When rock-salt ScN [Fm3̄m, no. 225] (+1% axial strain in the [001] direction) is calculated with WC, the density of states within about 0.2 eV of the Fermi level is 0.026 states/eV per atom, the energy relative to the unstrained cell is 1.258 meV/atom and the uniaxial stress, positive in tension is 3.611 GPa. We ran AM05 on B1 AgF ((110) plane strained biaxially by -1%) and found that its volume is 14.9 Å³/atom. In experiments on unstrained AgF (Fm-3m), the volume is 14.89 Å³/atom (diffraction). When cubic Li₃OCl [Pm3̄m, no. 221] is calculated with LDA, the static permittivity is 15.0. When orthorhombic Cd₂MnO₄ [Fmmm, no. 69] is calculated with PBEsol, the lattice constant a is 5.155 Å, the lattice constant b is 5.156 Å, the lattice constant c is 11.82 Å, the density is 7.265 g/cm³, the mean distance to the nearest neighbour is 1.961 Å and the shortest distance from O to its first shell of neighbours is 1.823 Å. We ran PBEsol on orthorhombic Ti₂GaAl [Cmmm, no. 65] ((100) plane strained biaxially by +1.5%) and found that its lattice constant a is 5.508 Å, its lattice constant b is 8.074 Å, its lattice constant c is 2.841 Å, its density is 5.058 g/cm³, its mean distance to the nearest neighbour is 2.754 Å and its shortest distance from Ga to its first shell of neighbours is 2.754 Å. We ran vdW-DF-cx on orthorhombic Si₄CGe₃ [Amm2, no. 38] (+3% axial strain in the [100] direction) and found that its density of states within about 0.2 eV of the Fermi level is 0.135 states/eV per atom. When rhombohedral KLiNb₂O₆ [R3m, no. 160] ((0001) plane strained biaxially by +0.8%) is calculated with SCAN, the mean electron mass is 1.86 m_e. We ran PBEsol on trigonal AlBNP [P3m1, no. 156] (fixed AlBNAs cell) and found that its shear modulus (Hill average) is 106.2 GPa, its Young's modulus (Hill average) is 247.3 GPa, its elastic constant C11 is 299.4 GPa, its elastic constant C12 is 41.69 GPa and its elastic constant C13 is 28.94 GPa. When tetragonal Ti₂TaMoAl₁₂ [P4/mmm, no. 123] is calculated with EAM (force field) (remark: doubtful: it relaxed to a cell whose proportions differ from the given one's by over 8%), the shear modulus (Hill average) is 19.90 GPa, the Young's modulus (Hill average) is 54.18 GPa, the elastic constant C11 is 81.86 GPa, the elastic constant C12 is 65.56 GPa, the elastic constant C13 is 55.75 GPa and the elastic constant C33 is 73.62 GPa. We ran WC on monoclinic Hf₂Ti₃TaN₆ [Cm, no. 8] and found that its density of states within about 0.4 eV of the Fermi level is 0.372 states/eV per atom. We ran PBE+D3(BJ) on trigonal HfSnS₄ [P3̄m1, no. 164] (at 0.5 GPa) and found that its lattice constant a is 3.623 Å, its lattice constant c is 11.45 Å, its density is 5.427 g/cm³, its mean distance to the nearest neighbour is 2.554 Å, its shortest distance from Hf to its first shell of neighbours is 2.540 Å and its longest distance from Hf to its first shell of neighbours is 2.540 Å. We ran MACE-MPA-0 (machine-learned potential) on rhombohedral MoSiC₂ [R3m, no. 160] and found that its lowest optical phonon at the zone centre (negative if imaginary) is 141.2 cm⁻¹. We ran HSE06@PBE on tetragonal Cs₂Sn₂Cl₃Br₃ [P4mm, no. 99] and found that its computed smallest direct gap is 1.106 eV. Experiment gives CsSnCl1.5Br1.5 (alloy, Pm-3m) a band gap of 2.26 eV (diffuse reflectance). When hexagonal WMoS₄ [P6̄m2, no. 187] ((0001) plane strained biaxially by +1.5%) is calculated with PBE0@PBE, the computed band gap is 1.82 eV. Experimentally, unstrained WMoS4 (alloy, P63/mmc) has a band gap of 1.4 eV (photoluminescence at ambient conditions). We ran LDA on orthorhombic MnFe₂Pd₄Ni₅ [Pmm2, no. 25] and found that its computed band gap is 0.00 eV. We ran PBEsol on tetragonal LaPd₂Ge₂ [I4/mmm, no. 139] (-4.5% axial strain in the [001] direction) and found that its density of states within about 0.2 eV of the Fermi level is 0.485 states/eV per atom, its energy relative to the unstrained cell is 12.07 meV/atom and its uniaxial stress, positive in tension is -4.322 GPa. When trigonal Zr₂Si₃C₃Sn₂ [P3m1, no. 156] is calculated with r2SCAN, the density of states within about 0.2 eV of the Fermi level is 0.497 states/eV per atom. We ran rev-vdW-DF2 on monoclinic Ge₄SSe₃ [Pm, no. 6] and found that its computed band gap is 0.76 eV. Measurements on GeS0.25Se0.75 (alloy, Pnma) find a band gap of 1.27 eV (nanostructure, diffuse reflectance). We ran PBEsol on TiNiGe [Pnma] (at 9 GPa) and found that its lattice constant a is 6.063 Å, its lattice constant b is 3.650 Å, its lattice constant c is 6.979 Å, its density is 7.707 g/cm³, its mean distance to the nearest neighbour is 2.387 Å and its shortest distance from Ni to its first shell of neighbours is 2.308 Å. When TiNiGe (NiTiSi type, Pnma) at ambient pressure is measured, the density is 7.11 g/cm³ (293 K, X-ray density, X-ray diffraction). When TiNiGe (Pnma) is measured, a = 6.244, b = 3.747, c = 7.147 Å (powder, experimental cell quoted from ICSD 53862, on the paper's own axes). We ran revTPSS on Al (at 12 GPa) and found that its volume is 14.4 Å³/atom. When Al (Fm-3m) at ambient pressure is measured, the volume is 16.60 Å³/atom (diffraction). We ran LDA on BAs [P63/mmc] (-0.5% biaxial strain in the (0001) plane) and found that its lowest optical phonon at the zone centre (negative if imaginary) is 22.78 cm⁻¹. When monoclinic Ti₃Se₂O₄ [C2, no. 5] ((001) plane strained biaxially by -1.5%) is calculated with PBE0, the computed band gap is 3.06 eV. When monoclinic HfTi₃O₈ [Cm, no. 8] is calculated with GFN1-xTB (tight binding), the volume is 11.2 Å³/atom. We ran PBE+D3(BJ) on B4N3P [P-6m2] and found that its elastic constant C33 is 27.34 GPa and its elastic constant C44 is 3.07 GPa. When tetragonal KCuTiN₂ [P4̄m2, no. 115] ((001) plane strained biaxially by -0.5%) is calculated with LDA (remark: doubtful), the mean in-plane stress, positive in tension is -1.484 GPa. We ran r2SCAN on hexagonal CsTaS₃ [P6₃mc, no. 186] ((0001) plane strained biaxially by +2%) and found that its computed smallest direct gap is 0.714 eV. When monoclinic Nb₃V₃S₈ [Pm, no. 6] ((100) plane strained biaxially by +2.4%) is calculated with PBEsol, the density of states within about 0.4 eV of the Fermi level is 0.520 states/eV per atom, the energy relative to the unstrained cell is 10.96 meV/atom and the mean in-plane stress, positive in tension is 4.152 GPa. When Co2Ni2Cu [R-3m] is calculated with PBEsol, the lattice constant a is 2.453 Å, the lattice constant c is 30.43 Å, the density is 9.388 g/cm³, the mean distance to the nearest neighbour is 2.433 Å, the shortest distance from Ni to its first shell of neighbours is 2.428 Å and the longest distance from Ni to its first shell of neighbours is 2.475 Å. When a two-dimensional (2D) nanosheet of CPH₆F is calculated with TPSS (remark: doubtful), the electron affinity is 2.49 eV. When rhombohedral Sc₂BiAlO₆ [R3, no. 146] is calculated with HSE06, the computed smallest direct gap is 3.693 eV. When cubic AuScZn₂ [Fm3̄m, no. 225] is calculated with PET-OMAD-S (machine-learned potential), the bulk modulus is 111 GPa. When Zr3TaS8 [P2/m] is calculated with GFN1-xTB (tight binding) (remark: doubtful: it relaxed to a cell whose proportions differ from the given one's by over 8%; without LO-TO splitting), the top optical phonon is 321 cm-1.